RPBE gives the Zr2Ge3(001) surface (Pmmn) (slab: large) a RPBE adsorption energy of H of -0.03 eV, an OH adsorption energy (RPBE) of 0.16 eV and an energy of adsorption of H minus that of OH using the Hammer–Hansen–Nørskov revised PBE (RPBE) functional of -0.19 eV.
HSE06 hybrid DFT predicts that K2HfSi3O9 (P63/m) has a V/N of 14.2 Å3/atom.
r²SCAN+rVV10 predicts that ScSbSe3 (Fddd) has an incompressibility of 41 GPa.
r2SCAN meta-GGA predicts that RbHfAsS (Pmmn) has a ΔEf of -1.33 eV per atom.
an estimate of Ce³⁺'s light (r²SCAN+U ΔSCF and a learned potential's force constants, scaled to measurement) predicts that SrGeO3 (P-1) has an estimated Ce³⁺ 5d→4f emission energy of 3.21 eV.
r2SCAN meta-GGA gives Sn4SbTe2 (R3m) a calculated density of 6.16 g/cm³, an E_hull (compound itself excluded from the hull) of 38 meV atom⁻¹, a cohesive energy of 2.99 eV per atom and a D(EF) of 0.35 per eV per atom.
r2SCAN meta-GGA predicts that CuAu-ordered GaAlAs2 (P-4m2) has an incompressibility of 74 GPa.
DFT-LDA predicts that ZrNi4As2 (P42/mnm) has a V/N of 12.6 Å3/atom.